Simulation summary

SevenNet-0 (machine-learned potential) predicts that Pt3PdSi4 (P-1) (uniaxially strained by -1.5% along [100]) has an atomic volume of 15.3 Å^3/atom.
r²SCAN gives Al5InAg (P4/mmm) a DOS near EF (about ±0.2 eV) of 0.346 states/eV per atom.
r2SCAN+D3(BJ) gives C5H5NO3S (P2_1/c) (under 6 GPa pressure) (remark: doubtful) a directionally averaged hole effective mass (harmonic mean) of 4.350 mₑ.
vdW-DF2 predicts that TaSn2VTe7Se (Pm) has a DOS near EF (about ±0.4 eV) of 0.683 states/eV per atom.
GGA-PBEsol predicts that PdWNb6 (I4/mmm) has a DOS near EF (about ±0.2 eV) of 0.762 states/eV per atom, a GH of 67.29 GPa, an E_Hill of 182.1 GPa, a C11 of 308.6 GPa, a C12 of 163.1 GPa and a C13 of 153.1 GPa.
HSE06+D3 predicts that C6H6In2F2S4 (P-1) (under 1 GPa pressure) has an atomic volume of 14.5 Å^3/atom.
SOGGA predicts that TiPt2S3Se3 (Cm) (remark: doubtful: it includes the strain energy of another functional's geometry) has a heat of formation of -0.63 eV atom⁻¹.
MACE-MPA-0 (machine-learned potential) predicts that Ag3Pd5 (C2/m) (C2/m order with 46% unlike pairs) has a total energy with respect to the Imm2-ordered phase of -6.073 meV/atom.
GGA-PBEsol predicts that Pd2Mg (Pnma) has a calculated band-gap energy of 0.00 eV.
HSE06+D3(BJ) gives C6H16ClIN2Zn (C2/c) (under 1 GPa pressure) a calculated minimum direct energy gap of 6.030 eV.
PET-MAD-S 1.6 (machine-learned potential) gives Cd3NbAu4 (P4/mmm) (on the lattice of Mg3NbAu4) a C44 of 72.30 GPa, a polycrystalline Poisson's ratio ν (Hill average) of 0.419, a longitudinal wave velocity of the polycrystalline aggregate of 3.567 km s⁻¹, a transverse elastic wave velocity in the polycrystal of 1.332 km s⁻¹ and a θD^el of 173.6 K.
Experiment gives CdRbCl3 (Pnma) a formation enthalpy of -856.3 kJ/mol (by solution calorimetry). MACE-MPA-0 (machine-learned potential) gives cubic CdRbCl3 (Pm-3m) a heat of formation of -1.56 eV atom⁻¹.
EAM (force field) gives AgPd3Fe (Cmcm) a lowest ω_opt(Γ) (< 0 if imaginary) of 79.11 cm^-1.
Experimentally, Ti3Sr4O10 (I4/mmm) has a band gap of 3.39 eV (film, 49.3 nm, in the basal plane, ellipsometry and reflectivity). WC gives n = 3 Ruddlesden–Popper Ti3Sr4O10 (under 12 GPa pressure) a calculated band-gap energy of 1.86 eV.
r²SCAN gives Mn4VFeSi2N2 (I422) a DOS near EF (about ±0.2 eV) of 0.555 states/eV per atom, a spin polarization near EF of -7.72 % and a largest local spin magnetic moment μ_spin of 2.117 Bohr magnetons.
r²SCAN gives LiFe2B2 (I4/mmm) a K0 of 161 GPa.
GGA-PBEsol predicts that Cd3STe2 (Imm2) ((001) in-plane biaxial strain of -1%) has a calculated band-gap energy of 0.48 eV.
optB88-vdW gives K2CdSnI6 (R3) a calculated band-gap energy of 1.23 eV.
r2SCAN+D3(BJ) gives W4Te7S (Pm) ((001) in-plane biaxial strain of -0.75%) a longest W–neighbour distance in the first coordination sphere of 2.888 Å and a lattice strain perpendicular to the (001) planes of 0.695 %.
r2SCAN-L gives Mg3Al3Si2TaO14 (P321) (remark: doubtful) a directionally averaged hole effective mass (harmonic mean) of 5.397 mₑ.
DFT-LDA gives Co3Mn (P4/mmm) (remark: doubtful: it includes the strain energy of another functional's geometry) a heat of formation of 0.18 eV atom⁻¹.
PBEsol+SOC predicts that CrLaC2 (Amm2) (under 8 GPa pressure) (remark: doubtful: the average over energy may be far from the value at the Fermi level itself, and can even change the other way) has a DOS near EF (about ±0.2 eV) of 0.398 states/eV per atom.
PET-MAD-S 1.6 (machine-learned potential) predicts that In5Ni2Zr (I4/mmm) ((001) in-plane biaxial strain of +0.5%) has a strain energy Es of 0.404 meV/atom and a mean in-plane stress (negative in compression) of 0.689 GPa.
HSE gives YLuLa2O6 (P-3m1) a calculated minimum direct energy gap of 3.698 eV and a median photon energy of the optical transitions of 9.827 eV.